First-principles data

- RuCoY2Si2 (P-4m2): r2SCAN real permittivity ε′ at 633 nm 1.6, imaginary relative permittivity (2nk) at 633 nm 15
- HgBaO2 (P6_322): r2SCAN elastic constant C11 70.5 GPa, elastic constant C12 41.7 GPa, elastic constant C13 40.5 GPa, elastic constant C33 159 GPa, elastic constant C44 13.5 GPa
- Pt4BaB (Pnma): r2SCAN plasma frequency 2.64 eV, √⟨v_F²⟩ 4.31 ×10⁵ m/s, figure of merit ρ0λ 33.1 ×10⁻¹⁶ Ω m², lowest Drude plasma frequency 1.82 eV, ωp,max 3.46 eV, ρ × λ (best axis) 20.6 ×10⁻¹⁶ Ω m²
- Zn20Rh2Dy (Fd-3m): r2SCAN density of electronic states at εF 0.24 per eV per atom
- C11H11ClFeSi (Cc): r2SCAN+rVV10 nearest-neighbour C–H distance 1.08 angstrom, nearest-neighbour spacing d(C–C) 1.42 angstrom, nearest-neighbour Si–C distance 1.84 angstrom, nearest-neighbour Fe–C distance 2.00 angstrom, nearest-neighbour Si–Cl distance 2.08 angstrom
- C5H6Br2S5 (P-1): r2SCAN+rVV10 electron DOS mass mde 4.5 m0, electron effective density of states (Nc) at 300 K 2.4e+20 cm^-3, energy separation to the next conduction band 0.01 eV, valence-band hole effective mass 3.3 m0, hole DOS mass mdh 6.1 m0, valence band effective density of states Nv at 300 K 3.8e+20 cm^-3
- Tb5Si3C (P63/mcm): r2SCAN density of electronic states at εF 0.76 per eV per atom
- Pt5Pd5Sr2 (Pmmm): r2SCAN imaginary part of the dielectric constant due to interband transitions at 3 eV 10, imaginary part of the dielectric constant due to interband transitions at 5 eV 4.3
- Au3Na2RbP2 (R-3m): r2SCAN shifted to the HSE06 gap refractive index at 589 nm (E ⊥ c) 3.69, refractive index along the c axis at 589 nm 3.27
- Pu3HgK2O12 (C2/m): HSE06 calculated Eg^dir 2.74 eV
- Cu2S (P2_1): r2SCAN V/N 16 Å³/atom [observed: Cu2S (P43212): volume = 15.02 Å³/atom (diffraction)]
- double perovskite ReCaSr2O6: r2SCAN Sr-4d N(EF) per eV per Sr atom 0.021, Ca-3d N(EF) per eV per Ca atom 0.029, Re-5d N(EF) per eV per Re atom 0.63, O-2p N(EF) per eV per O atom 0.070
- In3TeSe3 (R-3): r2SCAN+rVV10 worst-axis resistivity scaling figure of merit ρ0 × λ 146 ×10⁻¹⁶ Ω m²
- Bi4P6Se18 (P-1): r2SCAN+rVV10 energy separation ΔE to the next valence band 0.01 eV
- C11H13BrN2O (P21): r2SCAN+rVV10 shifted to the HSE06 gap long-wavelength limit of the optical refractive index n∞ 1.72, optical dielectric constant 2.96, 589 nm refractive index 1.75, Δn(λ → ∞) 0.204, optical anisotropy Δn (589 nm) 0.226, νd 32
- Rh2MnTeO8 (P2/m): r2SCAN+U Mn spin moment magnitude (with SOC) 3.34 μ_B, Rh spin moment magnitude (with SOC) 0.18 μ_B, net μ_spin (SOC) 3.01 μB per formula unit